Compound  Symmetry  Case  Theory  Remark  Mean atomic volume [A^3/atom]  experimental value
rock-salt magnesium telluride  -  -  PBEsol  -  25.8  MgTe (P63mc): volume = 32.42 Å³/atom (diffraction)
Ga2NAs  R3m  -  LDA  -  16.6  -
ordered ZnS0.5Se0.5  R3m  -  PBE  -  21.9  -
Ga2AlP2As  P3m1  -3.6% biaxial strain in the (0001) plane  PBE  -  20.6  -
ordered CoGe0.25Si0.75  R3  +2% biaxial strain in the (10-10) plane  PBEsol  -  11.2  -
Ga6SbBi5  Cm  -3% uniaxial strain along [010]  PET-MAD-S 1.6 (machine-learned potential)  -  31.1  -
GST124  I-4m2  -  PBEsol  -  30.7  -
ordered PbSe0.8Te0.2  C2/m  at 0.5 GPa  PBEsol  -  29.1  -
PbSiCTe  R3m  at 1 GPa  r2SCAN+rVV10  -  25.6  -
ordered In0.5Ga0.5S  P-6m2  +2% biaxial strain in the (0001) plane  PBE+D3(BJ)  -  24.5  -
PtNi3Si4  Pm  +1.5% biaxial strain in the (001) plane  GFN1-xTB (tight binding)  doubtful: it relaxed to a cell whose proportions differ from the given one's by over 8%  14.7  -
V2CP  P4/mmm  -  PBE  -  11.5  -